Computed values

Calculations on the (111) surface of Ag (Fm-3m) (11.7 Å film) with DFT-PBEsol yield a surface energy of 0.96 J/m². Experimentally, Ag (Fm-3m) has a mean surface energy of 1.1 J/m².
With DFT-HSE06, we obtain for a neutral Te vacancy (3-fold site) in GeSb2S2Te2 (R3m) (28-atom cell) a calculated widest gap near the Fermi level of 0.590 eV and a calculated gap between filled and empty levels of 0.590 eV.
With DFT-r2SCAN, we obtain for a sheet of BiSbSe3 (R3m) (3 layers) (remark: doubtful) an electron affinity of 4.90 eV.
Calculations on the (010) surface of GeSiO4 (Cmmm) (12.3 Å film) with PBEsol+D3(BJ) yield an ionization energy of 7.80 eV.
With DFT (LDA), we obtain for ordered In0.5Ga0.25Al0.25Sb0.625As0.375 (Pm, No. 6) an energy of mixing from In2GaAlAs4 and In2GaAlSb4 in the R3m structure of 26.10 meV/atom.
With DFT-r2SCAN, we obtain for V_N^0 (next to 2 Hf, 1 Nb and 3 Ti) in HfTi2NbN4 (hafnium titanium niobium nitride) (P-1, No. 2) (32-atom supercell) a mean outward shift of the defect site's first shell of neighbours of 0.052 Å and a largest shift of a host atom of 0.133 Å.
Calculations on eta-AuSn4 (Ccce, No. 68) with MACE-MPA-0 (machine-learned potential) yield a volume of 26.2 Å³ per atom. Experimentally, AuSn4 (Aea2) has a volume of 24.84 Å³/atom (diffraction).
Calculations on SnSi2Ge3(0 1 0) surface (Imm2, No. 44) (18.2 Å film with H-terminated surfaces) with PW91 yield an electron affinity of 3.67 eV.